How well do first-principles methods describe Zn2VIO7 (Pc)?

Volume
- calculated, DFT-r2SCAN: 12.96 Å³/atom
- expt.: 12.99 Å³/atom (293 K, diffraction)